Calculated properties

ordered Al0.5In0.5GaZnO4 (Pm) was studied in PBE, where its CBM effective mass equals 0.24 m0. the ordered Cd0.75Zn0.25Se (11-20) surface (P3m1) (6.3 Å slab) was studied in LDA, where its E_vac − E_VBM equals 5.96 eV. Within LAK, neutral Va_As in ordered AlSb0.5As0.5 (P-4m2) (32-site supercell) (remark: doubtful) is found to have a total spin moment per cell of 1.001 μB. Within PW91, the anti-NiAs-type niobium nitride (10-10) surface (10.3 Å slab) is found to have a WF of 3.73 eV. Experimentally, NbN (phase not stated) has a work function of 3.92 eV. orthorhombic manganese phosphide (Pnma) was studied in LDA, where its DOS within ~0.2 eV of EF equals 0.509 states/eV per atom, its spin polarisation in the vicinity of the Fermi level equals -51.33 % and its highest spin magnetic moment among all atomic sites equals 1.630 μB. Experiment gives it an ordered moment of 1.3 μB (for Mn). Within Buckingham (force field), TiO2 (P3121) is found to have a V/N of 21.4 Å^3/atom. As measured, TiO2 (P42/mnm) has a volume of 10.41 Å³/atom (diffraction). Sn5ZnO6 (Pm) was studied in r²SCAN (remark: doubtful: it includes the strain energy of another functional's geometry), where its ΔHf equals -1.36 eV atom⁻¹. zinc-blende Si0.5Ge0.5 (F-43m) was studied in PBEsol, where its V/N equals 21.4 Å^3/atom.